Simulation summary

crystal, space group, case, theory, remark, theoretical direct band gap [eV], observed
rhombohedral GaInO6Sc2, No. 146, -1% [0001] uniaxial strain, HSE06, -, 5.130, -
monoclinic CuH2KO2, No. 6, -, HSE06, -, 2.471, -
Mg3Pb5S7Se, R3m, +1.6% biaxial strain in the (0001) plane, PBEsol, -, 0.502, -
hexagonal Br3CdCs, -, -0.5% [0001] uniaxial strain, PBE0, -, 4.674, unstrained Br3CdCs (P63/mmc): optical gap = 4.1 eV (experimental value quoted from earlier work)
Tl2CdSnTe4, I-42m, -, PBE0@PBE, -, 1.664, -
Cl2N2SnZr, -, "nanosheet, both in-plane lattice constants changed by +2%", HSE06@PBE, -, 2.770, -
SnWO5, I4mm, at 8 GPa, PBE, -, 2.460, -
Zn2Ga2O5, P63/mmc, -, HSE06@PBE, -, 2.772, -
orthorhombic GeO6Si2, No. 21, +3% [010] uniaxial strain, HSE06@PBE, -, 6.369, -
tetragonal Al3As2Sb, No. 119, -, PBE+D3, -, 1.143, -
calcite-type ScBO3, R-3c, -, LDA, -, 3.919, -
Zn4Te3S, P-43m, -0.8% biaxial strain in the (001) plane, PBE+D3(BJ), -, 1.071, -
orthorhombic CdMgO3Sn, No. 25, -, HSE06@PBE, -, 1.541, -
trigonal ordered Sn0.125Si0.875C, No. 156, -1.5% [11-20] uniaxial strain, GFN1-xTB (tight binding), -, 2.337, -
trigonal ordered MoS0.5Se1.5, No. 156, -1% equibiaxial strain in (0001), HSE06@PBE, -, 1.813, -
cubic Ge2O6TaY, No. 225, -, PBE, -, 1.362, -
trigonal ordered Mg0.5Zn0.5O, No. 156, "-4.5% biaxial strain in (0001), no Poisson relaxation", TASK, -, 3.516, "Mg0.5Zn0.5O (alloy, P63mc): band gap = 4.5 eV (film)"
orthorhombic GeS, -, -2% [001] uniaxial strain, GLLB-SC, -, 1.902, "unstrained GeS (Pnma): smallest direct gap = 1.59 eV (single crystal, 295 K, photoreflectance)"
AlB3P4, P-43m, "+1.5% uniaxial strain along [111], other dimensions held", GW (G0W0 from PBEsol), -, 1.461, -
HfSi6C7, R3m, -, PBEsol, -, 1.196, -
rhombohedral Al2O6PbZr, No. 155, at the lattice parameters of BaAl2ZrO6, r2SCANh, -, 4.052, -
rock-salt ClRb, No. 225, -, GW (G0W0 from LDA), -, 7.712, band gap = 8.35 eV (NaCl structure)
trigonal ordered Na0.5Li0.5S, No. 156, +1.5% equibiaxial strain in (0001), HSE06@PBE, -, 2.342, -
orthorhombic Li3O4Ta, No. 31, -0.5% [001] uniaxial strain, HSE06, -, 7.257, "unstrained Li3O4Ta (alloy, Fm-3m): smallest direct gap = 4.95 eV (diffuse reflectance)"
tetragonal CsNaSe, No. 129, -, HSE06, -, 2.437, -
CuAu-type In0.5Ga0.5P, -, -, LDA, -, 0.938, "In0.5Ga0.5P (alloy, F-43m): band gap = 1.9 eV (295 K)"
monoclinic Ga2InN3, No. 8, -, HSE06@PBE, -, 1.847, -
trigonal AlBN2, No. 156, -2% equibiaxial strain in (0001), GW (G0W0 from PBE), -, 6.778, -
orthorhombic ordered InSe0.5S0.5, No. 31, -, LDA, -, 1.312, -
hexagonal ordered GaTe0.5Se0.5, No. 187, -, PBEsol+D3, doubtful: the gap is so narrow that the bands may be crossed or inverted, 0.060, "GaTe0.5Se0.5 (alloy, monoclinic, C2/m): band gap = 1.8 eV (nanostructure, photoluminescence)"
cinnabar-type HgSe, P3221, on the lattice of HgS, GW (G0W0 from PBE), -, 0.977, unstrained HgSe (F-43m): band gap = 0.0 eV (zero-gap material)
monoclinic ordered Ge0.25Si0.75, No. 12, "+1.5% strain along the [100] axis, no transverse cell relaxation", WC, -, 0.738, -